Within SevenNet-0 (machine-learned potential), HfZrCSi [P4/mmm, tetragonal] is found to have a lowest optical phonon at the zone centre (negative if imaginary) of -169.7 cm⁻¹.
Within PBEsol, NbSiC [P4/nmm] is found to have an energy of formation of -0.2 eV per atom.
Within optB86b-vdW, CaZn2Sb2 [P-3m1, trigonal] is found to have a calculated band gap of 0.0 eV. Measurements on CaZn2Sb2 (P-3m1) find a band gap of 0.26 eV (polycrystal, thermal gap from the Seebeck maximum).
Within r2SCAN, L12 ScAl3 (external pressure of 10 GPa) (remark: without LO-TO splitting) is found to have a top optical phonon of 394 cm⁻¹.
Within PBEsol, galena (PbS) [Fm-3m, cubic] is found to have a shear modulus (Hill average) of 33.17 GPa, a Young's modulus (Hill average) of 84.11 GPa, an elastic constant C11 of 149.3 GPa, an elastic constant C12 of 15.90 GPa and an elastic constant C44 of 19.94 GPa. In the lab, it shows a shear modulus of 31.9 GPa (295 K, Voigt-Reuss-Hill average of measured elastic constants), a Young's modulus of 70.2 GPa (300 K, ultrasonic pulse-echo), a C11 of 127 GPa (rock salt, 300 K), a C12 of 29.8 GPa (cubic) and a C44 of 23 GPa (300 K).
Within MACE-MPA-0 (machine-learned potential), RhNiAg2 [P4/mmm, tetragonal] is found to have a bulk modulus of 122 GPa.
Within PBEsol, Ti2AlCu [P4mm, tetragonal] (constrained to the Ti2RuCu lattice) is found to have a mean distance to the nearest neighbour of 2.609 Å and a mean distance from the Al site to its 14 nearest neighbours of 2.805 Å.
Within HSE06, SiC [P3m1] (at 5 GPa) is found to have a calculated band gap of 2.7 eV. In experiments on SiC (hexagonal, P63mc) at ambient pressure, the band gap is 2.86 eV (single crystal, 300 K, indirect, optical absorption).
Within PET-OMAD-S (machine-learned potential), rocksalt ScN (uniaxial strain ε = +1% along [001]) is found to have a volume of 11 Å³ per atom. As measured, unstrained ScN (Fm-3m) has a volume of 10.94 Å³/atom (diffraction).
HgS [P6_3/mmc, hexagonal] was studied in revPBE, where its density of states within about 0.2 eV of the Fermi level equals 0.213 states/eV per atom and its mean Fermi velocity equals 4.241 10⁵ m/s.
ordered Hf0.25Ti0.75C [P4/mmm, tetragonal] was studied in PBEsol, where its volume equals 11 Å³ per atom.
TaP [P-6m2, hexagonal] was studied in LDA, where its volume equals 15 Å³ per atom.
ordered Sc0.5In0.5N [P4/mmm, tetragonal] was studied in r2SCAN, where its mean electron mass equals 0.13 electron masses.
antifluorite Li2Se was studied in PBEsol, where its volume equals 18 Å³ per atom. When Li2Se (Fm-3m) is measured, the volume is 18.05 Å³/atom (diffraction).
GaSb (external pressure of 0.5 GPa) was studied in r2SCAN+SOC, where its calculated smallest direct gap equals 0.234 eV. Experiment gives GaSb (sphalerite, F-43m) at ambient pressure a band gap of 0.7 eV.
zincblende AlP was studied in GFN1-xTB (tight binding), where its volume equals 22 Å³ per atom.
Within PBE, NaTl-type LiGa (ε_biax = -1% in the (001) plane) (remark: without LO-TO splitting) is found to have a top optical phonon of 348 cm⁻¹.
AlB2-type LuB2 [P6/mmm] was studied in PBEsol, where its volume equals 11 Å³ per atom. Measurements on it find a volume of 11.26 Å³/atom (diffraction).
Within r2SCAN, LiPt7 [Fm-3m, cubic] is found to have a calculated band gap of 0.0 eV.
GaAl2PAs2 [I-4m2, tetragonal] was studied in PBEsol, where its volume equals 22 Å³ per atom.
zinc-blende CdSe [F-43m] was studied in MS2, where its calculated smallest direct gap equals 0.921 eV. When CdSe (F-43m) is measured, the band gap is 1.7 eV (sphalerite, 300 K, direct).
Within LDA, O3-NaRhO2 is found to have an elastic constant C33 of 175.1 GPa, an elastic constant C44 of 64.54 GPa, a Poisson's ratio (Hill average) of 0.274, a longitudinal speed of sound in a polycrystal of 6.205 km/s, a transverse speed of sound in a polycrystal of 3.461 km/s and an elastic Debye temperature of 527.2 K.
ordered GaSb0.75As0.25 [P-43m, cubic] was studied in LDA, where its calculated band gap equals 0.0 eV. Experimentally, GaSb0.75As0.25 (alloy, F-43m) has a band gap of 0.68 eV (polycrystal, 300 K, optical).
Within GW (G₀W₀@PBE), B1 SrTe is found to have a calculated smallest direct gap of 3.489 eV. Experimentally, it has a smallest direct gap of 3.6 eV (optical spectroscopy).